Calculated properties

| Compound | Space group | Case | observed | Theory | Remark | Result |
|---|---|---|---|---|---|---|
| Mg3FeO4 | C2/m, monoclinic | double counting: following, kelvin: 600 | - | PBEsol+DMFT at 600 K, paramagnetic | - | paramagnet's gap by DMFT 3.6 eV; paramagnet's largest lasting local moment along one axis by DMFT 3.86 μB; largest instantaneous local moment along one axis by DMFT 3.88 μB |
| (1 3 3)-oriented Li2Ba6Zn surface | Fmmm, orthorhombic | - | - | LDA | perhaps lowered by a distortion | surface energy 0.44 J/m2 |
| C15 HfFe2 | - | - | - | phonons alone in PBEsol, with the spins held in order, at 300 K | - | phonon-limited mean free path of electrons at 300 K 6.0 nm; phonon-limited resistivity at 300 K 19.90 μΩ cm |
| L12-ordered Fe3Pt | - | - | saturation moment per atom 2.15 μB | r²SCAN | - | magnetic moment 2.34 μB/atom |